DFT results

formula & symmetry & case & functional & remark & result & experiment \\
\hline
Sn$_2$CGe & No. 31 & - & PBEsol & - & length of lattice vector a 3.883 Å; b-axis lattice constant 7.996 Å; c-axis length 5.506 Å; density 6.256 g/cm³; average nearest-neighbor distance 2.298 Å; closest atom–atom distance 2.203 Å & - \\
InScGaAlO$_6$ & No. 8 & - & WC & doubtful: it includes the strain energy of another functional's geometry & ΔE$_f$ -2.53 eV/atom & - \\
Heusler ScCu$_2$In & - & (110) face, film thickness 8.9 Å & PBEsol & - & vacuum work function 4.03 eV & - \\
MnFeB$_2$ & No. 26 & - & PBEsol & - & net spin moment 0.77 Bohr magnetons per atom & MnFeB2 (alloy, Pnma): saturation moment per atom 0.6816 μB (magnetometry) \\